DFT results

crystal & space group & case & functional & remark & result & experimental value \\
\hline
Y2C electride & - & - & PW91 & - & mean density of states in a window of roughly ±0.2 eV centred on EF 0.929 states/eV per atom; mean Fermi velocity ⟨vF⟩ 2.160 10⁵ m/s & - \\
NiAl & No. 123 & using the NiCu cell parameters & AM05 & - & mean density of states in a window of roughly ±0.2 eV centred on EF 0.404 states/eV per atom; mean Fermi velocity ⟨vF⟩ 6.019 10⁵ m/s; largest atomic spin magnetic moment 0.000 μB; unscreened plasma energy averaged over polarisation directions 6.995 eV; basal-plane Drude plasma energy ħω_p 5.857 eV; intraband plasma energy for polarisation parallel to the c axis 8.842 eV & - \\
AuCuIn & No. 216 & - & PBEsol & - & mean density of states in a window of roughly ±0.2 eV centred on EF 0.395 states/eV per atom; mean Fermi velocity ⟨vF⟩ 10.96 10⁵ m/s; elastic stiffness coefficient c11 96.02 GPa; elastic stiffness coefficient c12 100.3 GPa; elastic stiffness coefficient c44 -1.74 GPa; unscreened plasma energy averaged over polarisation directions 8.236 eV & - \\
antiperovskite Ti3InC & No. 221 & - & vdW-DF2 & - & mean density of states in a window of roughly ±0.2 eV centred on EF 0.803 states/eV per atom & - \\
TaSiC2 & No. 115 & - & r2SCAN & - & mean density of states in a window of roughly ±0.2 eV centred on EF 0.217 states/eV per atom & - \\
CaAuSb & No. 216 & - & WC & - & mean density of states in a window of roughly ±0.2 eV centred on EF 0.085 states/eV per atom & - \\
NbC & No. 187 & using the MoC cell parameters & PBE+SOC & - & mean density of states in a window of roughly ±0.2 eV centred on EF 0.685 states/eV per atom; mean Fermi velocity ⟨vF⟩ 4.252 10⁵ m/s & - \\
Ti2VCN2 & No. 107 & - & r2SCAN & - & mean density of states in a window of roughly ±0.2 eV centred on EF 0.448 states/eV per atom; unscreened plasma energy averaged over polarisation directions 5.430 eV; basal-plane Drude plasma energy ħω_p 6.268 eV; intraband plasma energy for polarisation parallel to the c axis 3.142 eV; bulk resistivity × MFP, directional mean 8.358 10⁻¹⁶ Ω m²; ρλ perpendicular to the c-axis 6.458 10⁻¹⁶ Ω m² & - \\
In3Sb2As & No. 156 & - & PBEsol & doubtful & mean density of states in a window of roughly ±0.2 eV centred on EF 0.039 states/eV per atom & - \\
rock salt HfN & No. 225 & - & r2SCAN & - & mean density of states in a window of roughly ±0.2 eV centred on EF 0.298 states/eV per atom; mean Fermi velocity ⟨vF⟩ 11.13 10⁵ m/s; unscreened plasma energy averaged over polarisation directions 9.306 eV; bulk resistivity × MFP, directional mean 6.620 10⁻¹⁶ Ω m² & HfN (Fm-3m): plasma energy 7.3 eV (film, 295 K, Drude-Lorentz fit to published optical spectra) \\
Hf2TiN3 & P-3m1 & - & LDA & - & mean density of states in a window of roughly ±0.2 eV centred on EF 0.335 states/eV per atom & - \\
B19 WIr & Pmma & +1.5% biaxial strain in the (001) plane & r2SCAN & - & mean density of states in a window of roughly ±0.2 eV centred on EF 0.589 states/eV per atom; mean Fermi velocity ⟨vF⟩ 5.976 10⁵ m/s; unscreened plasma energy averaged over polarisation directions 6.512 eV; bulk resistivity × MFP, directional mean 7.809 10⁻¹⁶ Ω m²; energy difference ΔE with respect to the unstrained lattice 15.27 meV atom⁻¹; mean biaxial stress (tension positive) 10.69 GPa & - \\
hcp Cd & - & shear strain of +1.5% between the [0001] and [11-20] directions & PBEsol & - & mean density of states in a window of roughly ±0.2 eV centred on EF 0.236 states/eV per atom; mean Fermi velocity ⟨vF⟩ 13.16 10⁵ m/s; unscreened plasma energy averaged over polarisation directions 7.973 eV; bulk resistivity × MFP, directional mean 11.87 10⁻¹⁶ Ω m²; energy difference ΔE with respect to the unstrained lattice 0.190 meV atom⁻¹; shearing stress 0.173 GPa & - \\
hcp Mg & P63/mmc & - & r2SCAN & - & mean density of states in a window of roughly ±0.2 eV centred on EF 0.372 states/eV per atom; mean Fermi velocity ⟨vF⟩ 9.995 10⁵ m/s; unscreened plasma energy averaged over polarisation directions 7.339 eV; basal-plane Drude plasma energy ħω_p 7.215 eV; intraband plasma energy for polarisation parallel to the c axis 7.580 eV; bulk resistivity × MFP, directional mean 10.51 10⁻¹⁶ Ω m² & - \\
Cu3Au-type TiZn3 & - & - & PBEsol & - & mean density of states in a window of roughly ±0.2 eV centred on EF 0.767 states/eV per atom; mean Fermi velocity ⟨vF⟩ 3.661 10⁵ m/s; G_VRH 49.81 GPa; Young's modulus E in the Hill approximation 130.6 GPa; elastic stiffness coefficient c11 143.8 GPa; elastic stiffness coefficient c12 100.5 GPa & - \\
NiRhAl2 & No. 123 & - & PBE & - & mean density of states in a window of roughly ±0.2 eV centred on EF 0.440 states/eV per atom; mean Fermi velocity ⟨vF⟩ 4.634 10⁵ m/s; G_VRH 77.27 GPa; Young's modulus E in the Hill approximation 202.1 GPa; elastic stiffness coefficient c11 239.6 GPa; elastic stiffness coefficient c12 138.1 GPa & - \\
CuTiS2 & No. 164 & - & WC & - & mean density of states in a window of roughly ±0.2 eV centred on EF 0.606 states/eV per atom; mean Fermi velocity ⟨vF⟩ 3.473 10⁵ m/s & - \\
TiAlN2 & P4/nmm & - & PBEsol & - & mean density of states in a window of roughly ±0.2 eV centred on EF 0.193 states/eV per atom & - \\
B2 RuAl & Pm-3m & +0.8% biaxial strain in the (001) plane & optB88-vdW & - & mean density of states in a window of roughly ±0.2 eV centred on EF 0.827 states/eV per atom; mean Fermi velocity ⟨vF⟩ 5.337 10⁵ m/s; unscreened plasma energy averaged over polarisation directions 7.675 eV; basal-plane Drude plasma energy ħω_p 7.652 eV; intraband plasma energy for polarisation parallel to the c axis 7.721 eV; bulk resistivity × MFP, directional mean 5.640 10⁻¹⁶ Ω m² & - \\
B2 RhIn & - & - & r2SCAN & - & mean density of states in a window of roughly ±0.2 eV centred on EF 0.529 states/eV per atom; mean Fermi velocity ⟨vF⟩ 4.242 10⁵ m/s; unscreened plasma energy averaged over polarisation directions 5.069 eV; bulk resistivity × MFP, directional mean 13.12 10⁻¹⁶ Ω m² & - \\
RuCoNiAl3 & P4mm & - & PBE & - & mean density of states in a window of roughly ±0.2 eV centred on EF 0.416 states/eV per atom & - \\
Ir & - & - & r2SCAN & - & mean density of states in a window of roughly ±0.2 eV centred on EF 0.878 states/eV per atom; mean Fermi velocity ⟨vF⟩ 8.172 10⁵ m/s; unscreened plasma energy averaged over polarisation directions 10.82 eV; bulk resistivity × MFP, directional mean 3.713 10⁻¹⁶ Ω m² & Ir (Fm-3m): product of resistivity and mean free path 3.8 10⁻¹⁶ Ω m² (film, 295 K, by Fuchs' model, Fuchs-Sondheimer fit of resistivity against thickness) \\
LiPtGa2 & No. 225 & - & PBEsol & - & mean density of states in a window of roughly ±0.2 eV centred on EF 0.226 states/eV per atom; mean Fermi velocity ⟨vF⟩ 10.74 10⁵ m/s; G_VRH 37.11 GPa; Young's modulus E in the Hill approximation 100.8 GPa; elastic stiffness coefficient c11 136.4 GPa; elastic stiffness coefficient c12 110.1 GPa & - \\
NiAgCu2 & No. 123 & - & LDA & - & mean density of states in a window of roughly ±0.2 eV centred on EF 0.491 states/eV per atom & - \\
LiMgPdCd & No. 216 & - & PBE & - & mean density of states in a window of roughly ±0.2 eV centred on EF 0.365 states/eV per atom; mean Fermi velocity ⟨vF⟩ 9.405 10⁵ m/s; G_VRH 23.69 GPa; Young's modulus E in the Hill approximation 63.53 GPa; elastic stiffness coefficient c11 77.33 GPa; elastic stiffness coefficient c12 61.08 GPa & - \\
AlB2-type ScB2 & - & at a pressure of 15 GPa & LDA & - & mean density of states in a window of roughly ±0.2 eV centred on EF 0.292 states/eV per atom; mean Fermi velocity ⟨vF⟩ 6.198 10⁵ m/s & - \\
hexagonal close-packed Tc & - & - & WC & - & mean density of states in a window of roughly ±0.2 eV centred on EF 0.970 states/eV per atom; mean Fermi velocity ⟨vF⟩ 5.197 10⁵ m/s & - \\
NbMo3 & No. 123 & - & WC & - & mean density of states in a window of roughly ±0.2 eV centred on EF 0.518 states/eV per atom; mean Fermi velocity ⟨vF⟩ 7.183 10⁵ m/s & - \\
Li2MgIn & No. 225 & - & WC & - & mean density of states in a window of roughly ±0.2 eV centred on EF 0.303 states/eV per atom; mean Fermi velocity ⟨vF⟩ 9.975 10⁵ m/s & - \\
SrGa2 & No. 191 & - & PBE & - & mean density of states in a window of roughly ±0.2 eV centred on EF 0.457 states/eV per atom; mean Fermi velocity ⟨vF⟩ 5.319 10⁵ m/s & - \\
ScAuGe & P63mc & - & PBE & doubtful & mean density of states in a window of roughly ±0.2 eV centred on EF 0.171 states/eV per atom & - \\
B2 ScCd & - & - & r2SCAN & - & mean density of states in a window of roughly ±0.2 eV centred on EF 0.842 states/eV per atom; mean Fermi velocity ⟨vF⟩ 4.106 10⁵ m/s; unscreened plasma energy averaged over polarisation directions 4.399 eV; bulk resistivity × MFP, directional mean 11.78 10⁻¹⁶ Ω m² & - \\